Computed values

Experimentally, GaInO3 (P63/mmc) has a volume of 11.42 Å³/atom (diffraction). optB88-vdW predicts that GaInO<sub>3</sub> (No. 146) has a volume of 12.0 Å³ per atom.
r2SCAN+rVV10 predicts that Cu<sub>2</sub>NiSb (No. 225) has a volume of 13.7 Å³ per atom.
PET-OMat-S (machine-learned potential) gives MnCoPtNi (Pmmm) a volume of 12.5 Å³ per atom.
PBE+D3(BJ) gives Zr2SSe2Te (P3m1) a volume of 24.7 Å³ per atom.
PBEsol predicts that Cu<sub>7</sub>AuIn<sub>4</sub> (No. 187) (at 8 GPa) has a volume of 14.5 Å³ per atom.
WC predicts that ordered In<sub>0.5</sub>GaAl<sub>0.5</sub>O<sub>3</sub> (No. 146) (-0.5% biaxial strain in the (0001) plane) has a volume of 10.1 Å³ per atom.
r2SCAN gives BZrN<sub>2</sub>Cl (No. 119) a volume of 13.7 Å³ per atom.
PET-MAD-S 1.6 (machine-learned potential) predicts that TiAlAs (Fdd2) (+3.6% biaxial strain in the (001) plane) has a volume of 16.8 Å³ per atom.
r2SCAN gives CaPbTi2O6 (Pmm2) a volume of 12.9 Å³ per atom.
PBEsol gives HfSn<sub>3</sub>Se<sub>8</sub> (No. 121) a volume of 24.9 Å³ per atom.
As measured, ZrNiSn (F-43m) has a volume of 18.91 Å³/atom (diffraction). revPBE predicts that half-Heusler ZrNiSn has a volume of 19.6 Å³ per atom.
LDA predicts that GeBiSb<sub>3</sub>Te<sub>7</sub> (No. 156) has a volume of 30.7 Å³ per atom.
PBE predicts that Al<sub>2</sub>SnO<sub>5</sub> (No. 2) (-0.8% biaxial strain in the (001) plane) has a volume of 10.9 Å³ per atom.
PBE gives Na2H2NCl (Pm) a volume of 14.1 Å³ per atom.
r2SCAN predicts that V<sub>2</sub>AlC MAX phase (No. 194) has a volume of 11.8 Å³ per atom.
Experimentally, BN (P63/mmc) has a volume of 9.04 Å³/atom (diffraction). vdW-DF-cx gives h-BN (No. 194) a volume of 8.6 Å³ per atom.